formula & symmetry & case & functional & remark & result & lab value \\
\hline
Zn2SnS4 & I-4 & - & r²SCAN & - & V/N 22.4 Å3/atom & - \\
Al$_2$CrTi$_3$ & Cmmm, no. 65 & - & r²SCAN & - & density ρ 4.54 g/cm3; E$_{compound}$ − E$_{competing}$ phases 46 meV/atom; cohesive energy E$_c$ 4.40 eV atom⁻¹; total density of states (TDOS) at E$_F$ 0.28 per eV per atom & - \\
Cd4SeS3 & R3m & (11-23) surface & r²SCAN & - & specific surface energy 0.55 J/m^2 & - \\
Ti3PbC2 & P63/mmc & - & r²SCAN & - & compression modulus 157 GPa & - \\
LiV(PO4)F & P-1 & - & r2SCAN+U & - & rigidity modulus 55 GPa; elastic modulus 136 GPa & - \\
MgCd4S5 & I-4 & - & HSE06+D3 & - & calculated band-gap energy 2.66 eV & - \\
SmTaN2 & Pnma & - & r²SCAN & - & optical transmission window width above the lowest-energy plasmon 0.00 eV; spectral width of the hyperbolic region 0.00 eV; C*$_{ab}$ 13; CIE L* 71; a* (+ red, − green) 9; yellowness (b*) 10 & - \\
SiSn$_2$Te$_6$ & C2/c, no. 15 & - & r2SCAN's bands fitted to HSE06's (with spin-orbit coupling) & - & bandgap of the input band structure (HSE06 with SOC) 0.93 eV & - \\
IrTa$_8$ & I4/mmm, no. 139 & - & phonons alone in PBEsol, at 300 K, with spin-orbit coupling & - & phonon contribution to the electrical resistivity at 300 K, including spin-orbit effects 21.82 μΩ cm; electron λ$_{mfp}$ (300 K, with SOC) 4.9 nm & - \\
NdOSe & Cmce & - & HSE06 & 4f levels left out & calculated minimum direct band gap 2.23 eV; calculated band gap with SOC 1.20 eV & - \\
SSb$_2$Te$_2$ & R$\bar{3}$m, no. 166 & temperature: 600, bands: hse06 & Boltzmann transport with scattering in proportion to the density of states (r2SCAN's bands fitted to HSE06's, with spin-orbit coupling) & - & Seebeck coefficient α (no doping, 600 K, 1/τ ∝ DOS) 145 μV K⁻¹ & - \\
Ag$_2$O$_3$ & Fdd2, no. 43 & - & r2SCANh & - & net magnetic moment μ 0.00 μ_B/atom & - \\
LiNdCl4 & I41/a & - & r2SCAN+rVV10, from the elastic constants & - & compressional wave speed in the polycrystal 4.13 km s⁻¹; polycrystalline shear wave velocity v$_s$ 1.86 km s⁻¹; Debye characteristic temperature from elastic data 214 K & - \\
Cd$_9$Pd$_2$Sr & I4$_1$/amd, no. 141 & - & r²SCAN & - & formation energy per atom -0.31 eV atom⁻¹ & - \\
PdS & P4$_2$/mmc, no. 131 & - & r²SCAN & - & rigidity modulus 21 GPa; elastic modulus 60 GPa & - \\
AlC$_2$Cr$_3$ & P$\bar{6}$m2, no. 187 & - & r²SCAN & - & density ρ 5.34 g/cm3; E$_{compound}$ − E$_{competing}$ phases 69 meV/atom; cohesive energy E$_c$ 4.90 eV atom⁻¹; total density of states (TDOS) at E$_F$ 0.67 per eV per atom & - \\
Zn3WN4 & Pmn21 & - & r2SCAN, without spin-orbit coupling, over all directions & - & conduction-band effective mass 1.15 m_0 & - \\
InNi$_6$Y$_{12}$(321) surface & Im$\bar{3}$, no. 204 & - & r²SCAN & - & specific surface energy 1.20 J/m^2 & - \\
HfMoO$_4$ & C2/m, no. 12 & - & PBEsol & - & density ρ 8.33 g/cm3; total density of states (TDOS) at E$_F$ 0.17 per eV per atom & - \\
CrO$_3$Y & Pnma, no. 62 & - & Boltzmann equation in r2SCAN+U & without scattering by spins & ratio of maximum to minimum directional lattice thermal conductivity at 600 K from the Boltzmann transport equation with r2SCAN+U 1.03; smallest principal value of the lattice thermal conductivity tensor at 600 K from the Boltzmann transport equation with r²SCAN+U 4.58 W m⁻¹ K⁻¹; isotropically averaged lattice contribution to the thermal conductivity at 600 K (DFT+U, r2SCAN functional) 4.65 W m⁻¹ K⁻¹ & - \\
TaAlB & Cmcm & (010) surface & r²SCAN & - & WF 3.10 eV & - \\
CoMgO$_{12}$P$_3$Zr & R3c, no. 161 & - & Boltzmann equation in r2SCAN+U & without scattering by spins & ratio of maximum to minimum directional lattice thermal conductivity at 300 K from the Boltzmann transport equation with r2SCAN+U 1.19; smallest principal value of the lattice thermal conductivity tensor at 300 K from the Boltzmann transport equation with r²SCAN+U 1.27 W m⁻¹ K⁻¹; isotropically averaged lattice contribution to the thermal conductivity at 300 K (DFT+U, r2SCAN functional) 1.43 W m⁻¹ K⁻¹ & - \\
O$_4$SnTi & Cmm2, no. 35 & - & HSE06 & - & calculated band-gap energy 3.61 eV & - \\
CdInSbTe(01$\bar{1}$5) surface & R3m, no. 160 & - & r2SCAN+rVV10 & may be polar & specific surface energy 0.60 J/m^2 & - \\
ordered Mg$_{0.5}$Cd$_{0.5}$Po & R3m, no. 160 & - & r2SCAN+rVV10 & - & density ρ 6.22 g/cm3; E$_{compound}$ − E$_{competing}$ phases 4 meV/atom; cohesive energy E$_c$ 2.52 eV atom⁻¹ & - \\
Mg2Ga2SeS4 & P-3m1 & - & Boltzmann equation in r2SCAN+rVV10 & - & Wigner coherence term as a fraction of the total lattice thermal conductivity at 300 K (r2SCAN, Boltzmann transport) 1.75 %; lattice thermal conductivity anisotropy ratio κ$_{max}$/κ$_{min}$ at 300 K (BTE, r2SCAN) 9.05; average frequency-normalised phonon linewidth at 300 K (Boltzmann transport, r2SCAN) 1.51 %; r2SCAN orientation-averaged lattice thermal conductivity κ$_{lat}$ at T = 300 K (dispersion included for layered and chain crystals) 9.22 W m⁻¹ K⁻¹ & - \\
Sr3Mg6In5 & Immm & - & linear response in PBEsol & - & λ 0.48 & - \\
CaLaN$_4$ & C2, no. 5 & - & r²SCAN & - & formation energy per atom -0.82 eV atom⁻¹ & - \\
GaO$_3$Tm(21$\bar{3}$0) surface & P6$_3$cm, no. 185 & - & r²SCAN & - & specific surface energy 1.16 J/m^2 & - \\
Al$_5$C$_3$N & P6$_3$/mmc, no. 194 & - & HSE06 & - & calculated band-gap energy 2.31 eV & Al5C3N (alloy, P63/mmc): band gap = 2.2 eV \\
BaCoO$_5$Sm$_2$ & Imm2, no. 44 & - & r2SCAN+U & - & V/N 14.6 Å3/atom & BaCoO5Sm2 (Immm): volume = 14.54 Å³/atom (diffraction) \\
Nd4SbTe3 & Cmmm & - & r2SCAN+rVV10 & - & compression modulus 63 GPa & - \\